compound & space group & system & theory & remark & result & observed \\
\hline
Pd$_{8}$Cu$_{3}$ & C2/m, #12 & - & SevenNet-0 (machine-learned potential) & - & bulk elastic modulus 162 GPa & - \\
Fe-langasite Sr$_{3}$Fe$_{3}$Si$_{2}$NbO$_{14}$ & - & parallel magnetic moments & PBEsol & - & length of lattice vector a 8.288 Å; lattice parameter c 5.116 Å; mass per unit volume 4.384 g/cm3; mean nearest-neighbour (NN) spacing 1.847 Å & Sr3Fe3Si2NbO14 (P321): a = 8.256, c = 5.131 Å (295 K, X-ray powder diffraction) \\
ordered Ba$_{0.5}$Sr$_{0.5}$Sc$_{2}$O$_{4}$ & F-43m, #216 & - & r2SCAN & - & cell volume per atom 14.7 Å³/atom & - \\
AgGaSe$_{2}$ & Fdd2, #43 & - & PBEsol & - & length of lattice vector a 8.367 Å; lattice parameter b 8.369 Å; lattice parameter c 11.10 Å; mass per unit volume 5.734 g/cm3; mean nearest-neighbour (NN) spacing 2.470 Å & AgGaSe2 (chalcopyrite, I-42d): density 5.7 g/cm³ (298 K) \\
SrSiO$_{3}$ & Pm-3m, #221 & -0.5% (001) biaxial strain & LDA & - & energy relative to the unstrained structure 0.613 meV atom⁻¹; avg. in-plane stress (+ = tension) -2.035 GPa & - \\
Pb$_{2}$ZnS$_{2}$Se & Cmc2$_{1}$, #36 & - & r2SCANh & - & theoretical smallest valence-to-conduction band gap at the same k-point 2.318 eV & - \\
Tl$_{2}$LiTiCl$_{6}$ & P-3m1, #164 & - & PBEsol & - & net spin moment 0.10 μB/atom & - \\
Ni6Al5Pb & Cmmm & - & r2SCAN+rVV10 & - & D(E) averaged from about 0.4 eV below to about 0.4 eV above E$_{F}$ 0.397 states/eV per atom & - \\
Ca3NbAu4 & P4/mmm & - & HSE06 & - & theoretical energy band gap 0.00 eV & - \\
triclinic CaGe$_{2}$O$_{5}$ & - & - & HSE06 & - & cell volume per atom 11.4 Å³/atom & volume 11.35 Å³/atom (diffraction) \\
Sc$_{5}$Ni$_{4}$Ga & P4/mmm, #123 & - & PBEsol & doubtful & D(E) averaged from about 0.2 eV below to about 0.2 eV above E$_{F}$ 0.648 states/eV per atom & - \\
NiPd7B4 & Cm & -0.8% uniaxial strain along [001] & r2SCAN & - & cell volume per atom 12.3 Å³/atom & - \\
4H-SnS$_{2}$ & P6$_{3}$mc, #186 & uniaxially strained by -1% along [11-20] & DD-r2SCANH & - & theoretical energy band gap 2.48 eV & unstrained SnS2 (4-layer polytype, P63mc): band gap 2.22 eV (optical absorption) \\
B2 PdAl & Pm-3m, #221 & +0.8% (001) biaxial strain & PET-OMAD-S (machine-learned potential) & - & cell volume per atom 14.1 Å³/atom & - \\
ordered Ga$_{0.75}$Al$_{0.25}$P$_{0.25}$As$_{0.75}$ & Pmm2, #25 & under uniaxial strain of +3% in the [100] direction, other dimensions fixed & GFN1-xTB (tight binding) & - & energy relative to the unstrained structure 6.445 meV atom⁻¹; uniaxial normal stress (compression negative) 2.945 GPa & - \\
Hf$_{2}$Si & I4/mcm, #140 & uniaxially strained by +1.5% along [100] & SCAN & - & theoretical energy band gap 0.00 eV & - \\